- half-Heusler HfNiSn (No. 216), at p = 8 GPa: r²SCAN calculated electronic band gap 0.52 eV; vs experiment: HfNiSn (F-43m): band gap = 0.49 eV (roughly, above 200 K, from the activation of conduction, on a single crystal)
- Al2PSb (P-4m2): PET-OMat-S+D3(BJ) (machine-learned potential) V/N 24.3 Å^3/atom
- TiWCuNi (F-43m): GGA-PBE enthalpy of formation 0.15 eV/atom
- zinc-blende ZnS (No. 216): HSE calculated electronic band gap 3.49 eV; vs experiment: band gap = 3.6 eV (β, 0 K)
- ordered Nb0.5Ta0.5W (No. 123): PBE+rVV10L V/N 16.9 Å^3/atom
- ordered Ga0.5Al0.5P (No. 156): GFN1-xTB (tight binding) wavenumber of the lowest-lying optical phonon at the Brillouin zone centre (negative if imaginary) 82.21 cm^-1
- MoRuRhAl (No. 99): r2SCAN+rVV10 (remark: doubtful: it includes the strain energy of another functional's geometry) enthalpy of formation -0.50 eV/atom
- Rh (No. 225): r²SCAN V/N 13.9 Å^3/atom; vs experiment: volume = 13.75 Å³/atom (diffraction)
- TiCoBi (No. 216): DFT-LDA (remark: without LO-TO splitting) highest Γ-point phonon frequency 243 cm^-1
- AlB2-type ZrB2, uniaxial strain ε = +1.6% along [11-20]: r²SCAN V/N 10.4 Å^3/atom; vs experiment: unstrained ZrB2 (P6/mmm): volume = 10.18 Å³/atom (diffraction)
- SiC (No. 156), -1.5% (0001) biaxial strain: r2SCAN+D4 calculated Eg^dir 2.538 eV; vs experiment: unstrained SiC (3C, F-43m): smallest direct gap = 6.0 eV (298 K)
- loellingite FeAs2: GGA-PBEsol (remark: doubtful: the gap is so narrow that the bands may be inverted) harmonic average of the effective mass of holes over crystal directions 0.615 m₀